Calculated properties

formula, space group, system, lab value, theory, calculated minimum direct band gap [eV]
MoSSe, "P6̄m2, hexagonal", -, -, SCAN, 0.881
BaSr₂Sn₃O₉, "P4/mmm, tetragonal", "ε_[110] = +1.6%, uniaxial", -, PBEsol, 1.689
trirutile magnesium tantalate, -, at a pressure of 16 GPa, MgTa2O6 (P42/mnm) at ambient pressure: band gap = 4.28 eV (absorption edge in optical transmission), HSE06@PBE, 5.094
Ga2PAs, Cm, -, "GaP0.5As0.5 (alloy, F-43m): smallest direct gap = 2.04 eV (polycrystal, 1e+17 carriers per cm³, 300 K, electroreflectance)", PBE, 0.810
TlPbClI2, P4/mmm, at 1.5 GPa, -, PBEsol, 0.795
CaTiO3, Cmcm, -, "CaTiO3 (orthorhombic perovskite, Pnma): smallest direct gap = 3.5 eV (Gamma-Gamma, approximate)", r²SCANh, 3.384
monoclinic zinc tungstate, -, -1% isotropic strain within the (100) plane, -, PBE0@PBE, 5.431
BST50, "P4mm, tetragonal", "(001) in-plane biaxial strain of +3%, no out-of-plane cell relaxation", "BaSrTi2O6 (alloy, Pm-3m): smallest direct gap = 3.96 eV (film, optical transmittance)", PBE0, 4.304